Within r²SCAN, Si2GeO6 (C222) is found to have an electron effective mass of 0.54 m_e.
MnFeCo2Ni4 (Pmm2) (-2% uniaxial strain along [100]) was studied in r²SCAN, where its density of states within about 0.2 eV of the Fermi level equals 0.681 states/eV per atom, its spin polarisation near the Fermi level equals -59.19 % and its largest spin moment on one atom equals 3.476 μB.
Within PBEsol+SOC, GaBP2 (R3m) is found to have a hole mass (harmonic mean over directions) of 0.260 m_e.
Within vdW-DF-cx, monoclinic TaPt4S10 (C2/m) is found to have a theoretical band gap of 0.0 eV.
Within rev-vdW-DF2, hexagonal BP (P-6m2) ((0001) biaxial strain, ε = +2%) is found to have an electron effective mass of 0.35 m_e. In the lab, unstrained BP (zincblende, F-43m) shows an electron mass of 0.67 m_e (300 K).
Within optB88-vdW, tetragonal PbTiO3 (P4mm) is found to have a hole mass (harmonic mean over directions) of 0.475 m_e.
tetragonal LaCuOSe (P4/nmm) was studied in MACE-MPA-0+D3(BJ) (machine-learned potential), where its volume equals 18 Å³/atom. Measurements on it find a volume of 18.19 Å³/atom (diffraction).
Within GGA-PBEsol, monoclinic MgZnO2 (C2) is found to have a volume of 12 Å³/atom.
tetragonal La2RuAlO6 (I4/m) ((001) biaxial strain, ε = +0.5%) was studied in GGA-PBEsol, where its lattice constant a equals 5.444 Å, its lattice constant c equals 7.785 Å, its density equals 7.223 g/cm³, its mean distance to the nearest neighbour equals 2.019 Å, its shortest distance from Al to its first shell of neighbours equals 1.882 Å and its longest distance from Al to its first shell of neighbours equals 1.895 Å.
tetragonal Bi (P4/nmm) was studied in GGA-PBE (remark: doubtful), where its mean Fermi velocity equals 13.46 10⁵ m/s.
Within GGA-PBEsol, rhombohedral InGa2AlSe6 (R3) ((0001) biaxial strain, ε = +2.4%) is found to have a strain normal to the (0001) plane of -1.851 %.
orthorhombic AuAlH4 (Cmmm) was studied in rev-vdW-DF2, where its density equals 5.712 g/cm³, its mean distance to the nearest neighbour equals 1.632 Å, its lattice constant a equals 5.407 Å, its lattice constant b equals 7.325 Å, its lattice constant c equals 3.347 Å and its mean distance from the Al site to its 2 nearest neighbours equals 1.601 Å.
Within PBE+D3(BJ), ZrSn4S10 (P-3m1) is found to have a lowest optical phonon at the zone centre (negative if imaginary) of 12.74 cm⁻¹.
Within LDA, hexagonal Ga2TeSe (P63mc) ((0001) biaxial strain, ε = -3%) is found to have an energy relative to the unstrained cell of 17.03 meV/atom and a mean in-plane stress, positive in tension of -3.604 GPa.
Within r²SCAN, trirutile CoTa2O6 (spin-unpolarized) is found to have an energy relative to the ferromagnetic start of 1280 meV per Co atom.
Within GGA-PBEsol, tetragonal CoNi4Al5 (P4/mmm) ([100] axis strained uniaxially by -1%) is found to have a volume of 12 Å³/atom.
Within MACE-MPA-0 (machine-learned potential), tetragonal CdFe2O4 (I41/amd) (+2% biaxial strain in (001), no Poisson relaxation) (remark: doubtful) is found to have an energy relative to the unstrained cell of 9.478 meV/atom and a mean in-plane stress, positive in tension of 5.902 GPa.
Within PBE+D3(BJ), monoclinic ZrPtSe4 (P2/m) (strained +2.25% in shear between [001] and [010]) is found to have a lowest optical phonon at the zone centre (negative if imaginary) of -114.3 cm⁻¹.
MgZrO3 (Cm) (-3.6% biaxial strain in the (001) plane) was studied in GGA-PBE, where its hole mass (harmonic mean over directions) equals 1.689 m_e, its energy relative to the unstrained cell equals 28.64 meV/atom and its mean in-plane stress, positive in tension equals -10.39 GPa.
rock salt LiCl (Fm-3m) was studied in GGA-PBE, where its lattice constant a equals 5.142 Å, its density equals 2.071 g/cm³, its mean distance to the nearest neighbour equals 2.571 Å and its shortest distance from Li to another atom equals 2.571 Å. Measurements on it find a = 5.13 Å (cF8) and a density of 2.07 g/cm³ (rock-salt).
Within GGA-PBEsol, cubic In3GaP4 (P-43m) is found to have a formation energy of -0.2 eV/atom.
trigonal Ga2NP (P3m1) ((0001) biaxial strain, ε = -2.4%) was studied in GGA-PBEsol, where its strain normal to the (0001) plane equals 1.151 %.
cubic Ba2BiIrO6 (Fm-3m) was studied in GGA-PBEsol, where its formation energy equals -1.8 eV/atom.
monoclinic HfZrCl8 (P2) (at p = 2 GPa) was studied in HSE, where its theoretical band gap equals 4.6 eV.
cubic IrCo3 (Pm-3m) was studied in AM05, where its density of states within about 0.2 eV of the Fermi level equals 1.534 states/eV per atom, its spin polarisation near the Fermi level equals -6.16 % and its largest spin moment on one atom equals 1.170 μB.
cubic Mn3Ni (Pm-3m) was studied in GGA-PBE (remark: not the ground state; doubtful), where its magnetic moment equals 0.3 μB/atom.
trigonal TlGaSSe (P3m1) ((0001) biaxial strain, ε = +1.5%) was studied in r2SCAN+rVV10, where its theoretical smallest direct gap equals 0.282 eV.
Within GLLB-SC, trigonal Se (P3121) ((0001) biaxial strain, ε = -1.2%) is found to have a theoretical smallest direct gap of 0.762 eV. As measured, unstrained Se (P3221) has a smallest direct gap of 1.95 eV (at an unstated temperature).
Within GGA-PBE, a two-dimensional crystal of ZrSn2S3Se3 (remark: doubtful) is found to have an electron affinity of 5.7 eV.
rhombohedral LuScAl2O6 (R3) was studied in GGA-PBEsol, where its volume equals 10 Å³/atom.
Within EAM (force field), tetragonal WMo4 (I4/m) is found to have a volume of 16 Å³/atom.
MoRuN2 (P63/mmc) was studied in PET-OMat-S (machine-learned potential) (remark: without LO-TO splitting), where its highest zone-center phonon equals 554 cm-1.